First-principles data

Q: What does r2SCAN meta-GGA give for FeGdC2 (space group Amm2, #38)?
A: The number of electrons in occupied 2p states per C atom is 3.3 and the normalized first moment of the occupied C 2p projected density of states about E_F is -5.00 eV.

Q: What does r2SCAN meta-GGA give for Al3ZnHf3 (space group C2/m, #12)?
A: The electronic DOS at the Fermi energy is 0.46 per eV per atom.

Measurements on SrV3O7 (Pnma) find a Néel temperature of 35 K.
Q: What does r2SCAN+U give for SrV3O7 (space group Pmmn)?
A: The antiferromagnetic-to-paramagnetic transition temperature is 12 K, the magnetic ordering temperature in the mean-field approximation is 46 K, the Weiss constant θ is 6.8 K, the energy width of the spin-wave spectrum is 45 meV and the maximum spin-wave velocity is 4.9 km s⁻¹.

Task: estimate the r2SCAN meta-GGA result for LaMg11Al (space group C2/m).
Answer: modulus of rigidity 33.7 GPa, modulus of elasticity 80.1 GPa, lateral contraction ratio ν 0.19, density ρ 2.36 g/cc, bulk modulus B 42.9 GPa and universal anisotropy 0.15

Task: estimate the r2SCAN meta-GGA result for Ba2GaAl2 (space group C2/m).
Answer: L* value 71, CIELAB a* 3, CIELAB b* -4 and CIELAB chroma 5

Q: What does r2SCAN+rVV10 give for USr2Tl3Se6 (space group C2/m, #12)?
A: The density of states effective mass for electrons is 7.9 m₀, the CB effective density of states at 300 K is 5.6e+20 per cm³, the energy separation to the next conduction band of the same spin is 0.01 eV, the effective mass of a hole (m*_h) is 0.96 m₀, the density-of-states mass m_d* for holes is 1.0 m₀ and the valence band effective density of states N_v at 300 K is 2.6e+19 per cm³.

Q: What does r2SCAN+rVV10 give for USr2Rb3Te6 (space group C2/m, #12)?
A: The m_e* along b is 2.3 m₀, the electron effective mass along a direction 4° from [100] is 5.8 m₀ and the m_e* at 4° from the ab-plane normal is 12 m₀.

Q: What does r2SCAN meta-GGA give for Cr2Ni9Zn (space group P4/mmm) (remark: metallic, and in good metals electrons carry most of the heat)?
A: The B/G is 1.97, the longitudinal sound velocity v_L is 6.04 km s⁻¹, the transverse speed of sound is 3.32 km s⁻¹, the average elastic wave velocity v_m is 3.70 km s⁻¹, the characteristic Debye temperature Θ is 496 K and the κ_ph,min is 1.4 W/mK.

Task: estimate the r2SCAN meta-GGA result for ZnPdNiSc (space group F-43m, #216).
Answer: 400–700 nm absorption cross section per volume of a sphere in water in the small-particle limit 24 μm²/μm³ and 700–1350 nm absorption cross section per volume of a sphere in water in the small-particle limit 6.3 μm²/μm³

Task: estimate the r2SCAN meta-GGA result for ZrCdNa2S4 (space group P2/m, #10).
Answer: average Bader charge of Na 0.86 e, average Bader charge of Cd 1.02 e, average Bader charge of Zr 2.24 e and average Bader charge of S -1.25 e

Q: What does r2SCAN meta-GGA give for Ga3InPd4La2 (space group P-4m2, #115)?
A: The position of the reflectivity dip is 420 nm and the R at the reflectance dip is 36 %.

Q: What does r2SCAN meta-GGA give for Pt6Mg8Sb (space group R-3, #148)?
A: The L* value is 82, the CIELAB a* is 0.00, the CIELAB b* is 5 and the CIELAB chroma is 5.